rock-salt cesium chloride
functional: DFT-PBEsol
mean electronic relative permittivity: 2.500
measured: CsCl (Pm-3m): electronic permittivity = 2.63 (290 K)

SiSSe [P3m1], +2.25% shear strain between [1-100] and [0001]
functional: DFT (LDA)
mean electronic relative permittivity: 8.992
long-wavelength refractive index (mean over directions): 2.999

tetragonal BST50 (BaSrTi2O6) [P4/mmm]
functional: DFT-PBEsol
mean electronic relative permittivity: 6.562
long-wavelength refractive index (mean over directions): 2.562
birefringence (extraordinary less ordinary index): 0.002
measured: Ba0.5Sr0.5TiO3 (alloy, Pm-3m): electronic permittivity = 5.37 (298 K, square of refractive index, film deposited at 0% OMR, refractive index squared), refractive index = 2.45 (film, at 470 nm, 298 K)

tetragonal Be3ZnO4 [I-42m]
functional: DFT-PBE
mean electronic relative permittivity: 3.443
long-wavelength refractive index (mean over directions): 1.855
birefringence (extraordinary less ordinary index): -0.005

monoclinic Al6P4SbAs [Cm]
functional: DFT-PBEsol
remark: doubtful
mean electronic relative permittivity: 9.254
long-wavelength refractive index (mean over directions): 3.042

half-Heusler TiNiSi, -0.8% uniaxial strain along [111]
functional: DFT-PBE
remark: doubtful
mean electronic relative permittivity: 21.61
long-wavelength refractive index (mean over directions): 4.649

monoclinic ordered Ge0.25Si0.75O2 [C2/m], +2% biaxial strain in the (100) plane, other dimensions held
functional: DFT-PBE
mean electronic relative permittivity: 3.774
long-wavelength refractive index (mean over directions): 1.943

Sc3Ga2AlN6 [Cm]
functional: DFT (r2SCAN)
mean electronic relative permittivity: 5.848
long-wavelength refractive index (mean over directions): 2.418

wurtzite cadmium sulphide [P6_3mc]
functional: DFT-PBE
remark: doubtful
mean electronic relative permittivity: 6.114
long-wavelength refractive index (mean over directions): 2.473
measured: electronic permittivity = 5.23, refractive index = 2.5 (greenockite)

rhombohedral In2GaAl2P5 [R3m], +3.6% uniaxial strain along [1-100], other dimensions held
functional: DFT (r2SCAN)
remark: doubtful
mean electronic relative permittivity: 8.815
long-wavelength refractive index (mean over directions): 2.969

Sr3HfTi2O9 [P-3m1]
functional: DFT-PBEsol
mean electronic relative permittivity: 5.574
long-wavelength refractive index (mean over directions): 2.361
birefringence (extraordinary less ordinary index): -0.008

trigonal HfSiC2 [P3m1], -1.5% biaxial strain in the (11-20) plane, other dimensions held
functional: DFT-PBE
remark: doubtful
mean electronic relative permittivity: 13.67
long-wavelength refractive index (mean over directions): 3.697

trigonal CaH2O2 [P-3m1], +4.5% biaxial strain in the (0001) plane
functional: DFT (LDA)
mean electronic relative permittivity: 2.768
long-wavelength refractive index (mean over directions): 1.664
birefringence (extraordinary less ordinary index): -0.099
measured: unstrained CaH2O2 (P-3m1): refractive index = 1.574 (at 589 nm); unstrained CaH2O2 (portlandite, P-3m1): size of the birefringence = 0.029 (optically negative)

cubic boron nitride (BN) [F-43m], +2.4% uniaxial strain along [110]
functional: DFT-PBEsol
mean electronic relative permittivity: 4.662
measured: unstrained BN (F-43m): electronic permittivity = 4.5

elpasolite cesium sodium yttrium chloride
functional: DFT-PBE
mean electronic relative permittivity: 2.693
long-wavelength refractive index (mean over directions): 1.641
birefringence (extraordinary less ordinary index): 0.000

orthorhombic ordered Zr0.5Ti0.5O2 [Cmmm], -2.4% biaxial strain in the (100) plane
functional: DFT-PBE
mean electronic relative permittivity: 6.396
long-wavelength refractive index (mean over directions): 2.529
measured: Zr0.5Ti0.5O2 (Pbcn): refractive index = 2.2 (film, at 500 nm)

α-cristobalite silica [P4_12_12], +2% uniaxial strain along [110], other dimensions held
functional: DFT-PBE
mean electronic relative permittivity: 2.198
long-wavelength refractive index (mean over directions): 1.482
measured: unstrained SiO2 (P43212): electronic permittivity = 2.202 (along c); unstrained SiO2 (low-cristobalite, P41212): refractive index = 1.487 (at 589 nm, 298 K, synthetic, mean index, white light, immersion)

rock-salt silver chloride [Fm-3m], -1.6% uniaxial strain along [001]
functional: DFT (LDA)
mean electronic relative permittivity: 5.389
long-wavelength refractive index (mean over directions): 2.321
birefringence (extraordinary less ordinary index): 0.043
measured: unstrained AgCl (Fm-3m): electronic permittivity = 4 (table mostly at 300 K), refractive index = 2.0105 (at 1500 nm, 297.05 K)

cubic aluminum nitride (AlN) [F-43m], +2% uniaxial strain along [001], other dimensions held
functional: DFT-PBEsol
mean electronic relative permittivity: 4.683
long-wavelength refractive index (mean over directions): 2.164
birefringence (extraordinary less ordinary index): -0.003
measured: unstrained AlN (wurtzite, P63mc): refractive index = 2.2 (300 K); unstrained AlN (zinc blende, F-43m): electronic permittivity = 4.2

beta-sodium disulfide [P6_3/mmc], -0.5% uniaxial strain along [0001]
functional: DFT-PBE
remark: doubtful
mean electronic relative permittivity: 4.080
long-wavelength refractive index (mean over directions): 2.020

hexagonal Ba3S2Se [P-6m2]
functional: DFT (LDA)
mean electronic relative permittivity: 5.288
long-wavelength refractive index (mean over directions): 2.300
birefringence (extraordinary less ordinary index): 0.076

rhombohedral ordered Ga0.2Al0.8Sb [R3m]
functional: DFT-PBEsol
remark: doubtful
mean electronic relative permittivity: 12.97
long-wavelength refractive index (mean over directions): 3.602

hexagonal ordered Ge1.5Si1.5N4 [P-6], +2.4% biaxial strain in the (0001) plane
functional: DFT (r2SCAN)
mean electronic relative permittivity: 4.489

tetragonal InAl2PAs2 [I-4m2], at 2 GPa
functional: DFT-PBEsol
remark: doubtful
mean electronic relative permittivity: 10.14
long-wavelength refractive index (mean over directions): 3.184

cubic K2TaBiO6 [Fm-3m]
functional: DFT-PBEsol
remark: doubtful
mean electronic relative permittivity: 5.843
long-wavelength refractive index (mean over directions): 2.417

CsSr2AsI2 [P-6m2]
functional: DFT-PBE
remark: doubtful
mean electronic relative permittivity: 5.316
long-wavelength refractive index (mean over directions): 2.306

tausonite (STO), at 6 GPa
functional: DFT-PBE
mean electronic relative permittivity: 6.164
long-wavelength refractive index (mean over directions): 2.483
birefringence (extraordinary less ordinary index): 0.000
measured: SrTiO3 (cubic, Pm-3m) at ambient pressure: refractive index = 2.41 (298 K); SrTiO3 (perovskite, Pm-3m) at ambient pressure: electronic permittivity = 5.2; SrTiO3 (phase not stated) at ambient pressure: size of the birefringence = 0.0024 (single crystal, fully 18O-substituted, approximate low-temperature maximum, under 1.40 kV/cm along [110], rotating analyzer)

Sb2S3 [C2/m], -3% biaxial strain in the (001) plane
functional: PBE+D3(BJ)
remark: doubtful
mean electronic relative permittivity: 13.39
long-wavelength refractive index (mean over directions): 3.659
measured: unstrained Sb2S3 (amorphous): refractive index = 2.943 (at 800 nm, ellipsometry); unstrained Sb2S3 (orthorhombic, Pnma): electronic permittivity = 7.2 (in the basal plane)

orthorhombic LiGaAsCl [I2_12_12_1]
functional: DFT (r2SCAN)
mean electronic relative permittivity: 5.622

Cs2LiBiBr6 [Fm-3m], -1% uniaxial strain along [111]
functional: DFT-PBEsol
mean electronic relative permittivity: 4.014
long-wavelength refractive index (mean over directions): 2.003
birefringence (extraordinary less ordinary index): 0.002

beta-silicon nitride
functional: PBE+D3(BJ)
mean electronic relative permittivity: 4.249
long-wavelength refractive index (mean over directions): 2.061
birefringence (extraordinary less ordinary index): 0.019
measured: electronic permittivity = 4, refractive index = 2.11 (β, at 589 nm, along c)

orthorhombic ordered In0.4Al0.6P [Imm2], -1% biaxial strain in the (100) plane
functional: DFT-PBEsol
remark: doubtful
mean electronic relative permittivity: 9.229